Formula & Space group & Case & Method & Remark & Result & experiment \\
\hline
rhombohedral ZnGeN$_2$ & R3m & - & DFT-r2SCAN & - & lattice constant a 3.184 Å; lattice constant c 15.82 Å; density 5.954 g/cm³; mean distance to the nearest neighbour 1.872 Å; shortest distance between two atoms 1.775 Å & - \\
rhombohedral Y$_4$SrSe$_5$ & R-3m & neutral Se vacancy (site 1 of 3), 30-atom supercell, elemental reference states & DFT-PBEsol & - & formation energy 3.90 eV & - \\
rhombohedral ZnPdSr$_2$ & R3m & (11-20) surface plane, 8.8 Å slab & r2SCAN+SOC & - & work function 2.84 eV & - \\
tetragonal Zn$_2$Rh$_2$Ba & I4/mmm & substitutional La impurity at the Ba site, 1 in every 5 substituted & BEEF-vdW & - & density of states within about 0.4 eV of the Fermi level 0.419 states/eV per atom & - \\
tetragonal NdTe$_2$ & P4/nmm & - & DFT-PBEsol & - & largest spin moment on one atom 3.056 μB & - \\
Cu2InAlS4 & I-42m & (100) surface, 5.4 Å film & WC & - & theoretical band gap 1.36 eV & - \\
K2NiF4-type VSr$_2$O$_4$ & - & substitutional Ni impurity at the vanadium site, 1 in every 5 substituted & PBEsol+DMFT & - & largest lasting moment of a d shell in the paramagnet 1.786 μB; largest instantaneous moment of a d shell 1.851 μB & - \\
orthorhombic VInMgO$_4$ & Imma & substitutional Cd impurity at the In site, 1 in every 4 substituted & OFR2 & - & density of states within about 0.4 eV of the Fermi level 0.248 states/eV per atom; spin polarisation near the Fermi level 99.98 %; net spin moment of the cell 7 μB; largest spin moment on one atom 1.607 μB & - \\
triclinic VIn$_2$ZnO$_6$ & P1 & substitutional Se impurity at the O site (site 3 of 6), 1 in every 18 substituted & DFT-HSE06 & - & substitution energy 3.16 eV & - \\
monoclinic Pd$_2$SeS$_3$ & Pc & nanosheet, 2L & r2SCAN+rVV10 & - & ionization potential 5.20 eV & - \\
rhombohedral Pd$_2$MgSr & R-3m & (11-20) surface plane, 9.0 Å slab & DFT-HSE06 & doubtful & density of states within about 0.2 eV of the Fermi level 0.319 states/eV per atom & - \\
Nb3Au & P4/mmm & - & DFT-HSE06 & doubtful: it includes the strain energy of another functional's geometry & formation energy -0.08 eV per atom & - \\
tetragonal Ni$_2$Ta$_3$ & I4/mmm & - & DFT-r2SCAN & - & volume 15.1 Å³ per atom & - \\
trigonal InNa$_3$Cl$_6$ & - & (0001) surface plane, 12.4 Å slab & DFT-HSE06 & - & theoretical band gap 5.39 eV & - \\
zinc-blende HgS & - & substitutional As impurity at the Hg site, 1 in every 27 substituted & DFT-HSE06 & doubtful & theoretical widest gap near the Fermi level 0.609 eV; theoretical gap between filled and empty levels 0.000 eV & HgS (F-43m): optical gap 0.54 eV (film, absorption edge from transmission and reflection) \\
cubic SnAl$_4$Y & F-43m & neutral Y-on-Sn antisite, 48 atoms/cell & MVS & - & density of states within about 0.4 eV of the Fermi level 0.472 states/eV per atom & - \\
rhombohedral ZrTi$_2$CrN$_4$ & R3m & (11-20) surface plane, 6.1 Å slab & DFT-r2SCAN & - & net magnetic moment 0.37 μB per atom & - \\
orthorhombic Al$_3$AgTi$_2$ & Cmmm & (010) surface plane, 12.4 Å slab & DFT-HSE06 & - & density of states within about 0.2 eV of the Fermi level 0.397 states/eV per atom & - \\
orthorhombic AlGaSb$_2$ & Pmn2$_1$ & (100) surface plane, 13.0 Å slab & DFT-HSE06 & - & theoretical band gap 1.37 eV & - \\
orthorhombic AuYSi & Pnma & - & DFT-PBEsol & - & formation energy -0.89 eV per atom & - \\
tetragonal MoCs$_2$OBr$_5$ & I4mm & (100) surface plane, 11.2 Å slab & DFT-r2SCAN & - & net magnetic moment 0.11 μB per atom & - \\
UReB3 & P63/mmc & Hf substituting for U, 1 in 6 & DFT-HSE06 & - & substitution energy 0.10 eV & - \\
orthorhombic Al$_3$TiRh$_6$Ir$_6$ & Fmm2 & - & vdW-DF3-opt1 & - & density of states within about 0.4 eV of the Fermi level 0.890 states/eV per atom & - \\
monoclinic GeSiS$_3$ & P2$_1$/c & - & DFT (LDA) & - & mean electron effective mass 0.55 electron masses & - \\